Calculated properties

## Pb2SnTiO6 [R3m]
DFT-PBE results
volume: 13.5 Å^3/atom

## SnSiO4 [P21], -1.6% biaxial strain in the (100) plane
DFT-PBE results
volume: 17.9 Å^3/atom

## TiVP4O14 [P1]
DFT-PBE results
volume: 13.4 Å^3/atom

## Mg3CdF8 [Cmmm], +4.5% uniaxial strain parallel to [100]
DFT-PBEsol results
volume: 12.4 Å^3/atom

## BaAu4Sb2 [R-3m]
PET-OMAD-S (machine-learned potential) results
volume: 23.4 Å^3/atom

## Si2CO6 [C222], at 2.5 GPa
DFT-PBEsol results
volume: 11.5 Å^3/atom

## TaRuGe [P4/nmm]
MACE-MPA-0 (machine-learned potential) results
volume: 16.6 Å^3/atom

## GaAl3N4 [P-43m], pressurized to 4 GPa
DFT-r2SCAN results
volume: 10.6 Å^3/atom

## NiFe [C2/m], biaxially strained by +0.75% in the (001) plane
SevenNet-l3i5 (machine-learned potential) results
volume: 11.5 Å^3/atom
measured: unstrained NiFe (P4/mmm): volume 11.49 Å³/atom (diffraction)

## MgCdMnO3 [P3m1]
DFT-PBEsol results
volume: 13.7 Å^3/atom

## zinc-blende GaN
PBEsol+D3(BJ) results
volume: 11.2 Å^3/atom
measured: GaN (P63mc): volume 11.52 Å³/atom (diffraction)

## Sc3C2F [P-3m1], P-3m1 ordering, 17% unlike pairs
DFT-r2SCAN results
volume: 13.4 Å^3/atom

## HfTiN [Cmmm], biaxially strained by -1% in the (100) plane
PET-MAD-S 1.6 (machine-learned potential) results
volume: 13.6 Å^3/atom

## CdZnS2 [P-4m2], biaxially strained by +1% in the (110) plane
RPBE results
volume: 24.4 Å^3/atom

## MoW3 [Ama2]
MACE-MPA-0 (machine-learned potential) results
volume: 16.1 Å^3/atom

## MgZn [P-6m2], biaxially strained by +0.75% in the (0001) plane
DFT-PBEsol results
volume: 17.6 Å^3/atom

## AlBNP [P3m1]
PET-OMat-S (machine-learned potential) results
volume: 11.6 Å^3/atom

## matlockite-type PbFI
DFT-r2SCAN results
volume: 27.7 Å^3/atom
measured: volume 26.33 Å³/atom (293 K, diffraction)

## Ba2Co3AgO6 [Fmmm]
PBE+U results
volume: 15.1 Å^3/atom

## Ga4P3N [P-43m]
PET-OMAD-S (machine-learned potential) results
volume: 17.6 Å^3/atom

## Si2CGe [Pmn21], biaxially strained by +1.5% in the (001) plane
DFT-PBEsol results
volume: 15.1 Å^3/atom

## GeSi3O8 [C2/m], +0.5% biaxial strain in the (100) plane
rigid-ion Morse (force field) results
volume: 8.7 Å^3/atom

## CdHgZn3Te5 [Cm]
PET-OMat-S (machine-learned potential) results
volume: 32.2 Å^3/atom

## ZrTa6C7 [R-3m], biaxially strained by +0.75% in the (0001) plane
DFT-PBEsol results
volume: 11.3 Å^3/atom